DFT results

formula; space group; case; experimental value; method; remark; result
tetragonal ordered Mg0.5Cd0.25Zn0.25O; P4mm, tetragonal; uniaxial strain ∥ [110]: +0.8%; -; PBE0@PBE; -; calculated smallest direct gap 4.356 eV
cubic ordered Sn0.625Si0.375; P-43m, cubic; -; -; HSE06; -; calculated band gap 0.41 eV
orthorhombic ordered Sn0.25Si0.75O2; Pmm2, orthorhombic; uniaxial strain ∥ [001]: +2%; -; r2SCAN; -; hole mass (harmonic mean over directions) 1.390 m_e
Pb3Zr2S7; I4/mmm; -; -; r2SCAN; -; calculated smallest direct gap 1.326 eV
tetragonal intermetallic TiAuCu2; P4/mmm, tetragonal; -1% biaxial strain parallel to (001); -; PBEsol; -; volume 14.0 Å³ per atom
tetragonal sodium bismuth hafnium oxide NaBiHf2O6; I-42m, tetragonal; -; -; PBEsol; -; formation energy -2.74 eV per atom
monoclinic ordered Hg0.5Zn0.5Se0.25Te0.75; Pm, monoclinic; +2% biaxial strain parallel to (001); -; PBE; -; volume 32.2 Å³ per atom
ordered GeS1.5Se0.5; -; free-standing 2D crystal; -; PBEsol; -; formation energy -0.22 eV per atom
rhombohedral ordered HfGe0.75Sn0.25; R3m, rhombohedral; -; -; PET-MAD-S 1.6 (machine-learned potential); doubtful: it relaxed to a cell whose proportions differ from the given one's by over 8%; lowest optical phonon at the zone centre (negative if imaginary) 59.79 cm⁻¹
C15 ZrZn2; -; -; -; SevenNet-0 (machine-learned potential); -; bulk modulus 112 GPa
hexagonal Ti3Ir3GeSi2; P-62m, hexagonal; at 12 gigapascals; -; PBEsol; -; volume 13.9 Å³ per atom
paraelectric CsH2PO4; -; uniaxial strain ∥ [001]: -1.5%; -; r2SCAN; -; "longest distance from P to its first shell of neighbours 1.581 Å; mean transverse strain 0.448 %"
niobium tungsten sulfide NbW2S6; -; free-standing 2D crystal, under an in-plane biaxial strain of -1%; -; r2SCAN+rVV10; -; work function 5.93 eV
tetragonal TaNb2PO10; P-4, tetragonal; -; -; PET-OMat-S+D3(BJ) (machine-learned potential); without LO-TO splitting; highest zone-center phonon 1016 cm⁻¹
tetragonal SrFCl; P4/nmm, tetragonal; keeping the BaFCl lattice; -; HSE06; -; calculated band gap 6.72 eV
MgSn3O4; Pmm2; -; -; r2SCAN+D3(BJ); -; formation energy -1.66 eV per atom
tetragonal potassium sodium magnesium fluoride KNaMgF4; I4mm, tetragonal; ε_biax = -3.6% in the (001) plane, all other strains zero; -; revPBE+D3(BJ); doubtful; hole mass (harmonic mean over directions) 3.855 m_e
α-CsCl; -; ε_biax = +1.5% in the (001) plane, all other strains zero; unstrained CsCl (Pm-3m): band gap 8.3 eV; PBE; -; calculated smallest direct gap 4.843 eV
orthorhombic ordered W0.5Mo0.5Co; Cmmm, orthorhombic; -; -; SCAN; -; calculated band gap 0.00 eV
L12 Pt3Ga; Pm-3m, cubic; -; -; SevenNet-l3i5 (machine-learned potential); -; "shear modulus (Hill average) 60.87 GPa; Young's modulus (Hill average) 167.0 GPa; elastic constant C11 285.4 GPa; elastic constant C12 182.4 GPa; elastic constant C44 68.08 GPa; Poisson's ratio (Hill average) 0.372"
MgCdCl4; -; sheet, +1% uniaxial strain in its plane, at right angles to a shortest lattice vector; -; PBEsol; -; transverse strain in the plane -0.289 %
Cd2Ta2O7; Fd-3m; +3% biaxial strain in the (001) plane; -; PBEsol; doubtful; energy relative to the unstrained cell 19.29 meV/atom
hexagonal intermetallic LaPd2Al3; P6/mmm, hexagonal; -; -; MACE-MPA-0 (machine-learned potential); -; formation energy -0.84 eV per atom
orthorhombic strontium magnesium oxide SrMgO2; Pnma, orthorhombic; -; -; PBE+D4; doubtful; hole mass (harmonic mean over directions) 1.652 m_e
monoclinic ordered In0.25Ga0.5Al0.25As; Cm, monoclinic; -; -; HSE06@PBE; -; calculated band gap 0.89 eV
rhombohedral lithium copper oxide LiCu3O2; R-3m, rhombohedral; -; -; PBEsol; doubtful; static dielectric constant 15.8
trigonal ordered In0.5Ga0.5S; P3m1, trigonal; -; -; PET-OMAD-S+D3(BJ) (machine-learned potential); -; volume 22.4 Å³ per atom
ScInN2; R-3m; -; -; PBE; doubtful; electron effective mass 0.22 electron masses
orthorhombic niobium molybdenum oxide NbMoO5; Amm2, orthorhombic; +1% biaxial strain parallel to (010); -; PBEsol; -; "longest distance from O to its first shell of neighbours 2.080 Å; strain normal to the (010) plane -0.620 %"
trigonal iron nickel selenide FeNiSe2; P-3m1, trigonal; -; -; MACE-MPA-0 (machine-learned potential); -; volume 15.8 Å³ per atom
T′-Pr2CuO4; I4/mmm, tetragonal; -; volume 13.69 Å³/atom (diffraction); PET-OMat-S (machine-learned potential); -; volume 14.2 Å³ per atom
2H-SiC; -; +3% biaxial strain parallel to (0001); unstrained SiC (P63mc): volume 10.34 Å³/atom (diffraction); GFN1-xTB (tight binding); -; volume 11.9 Å³ per atom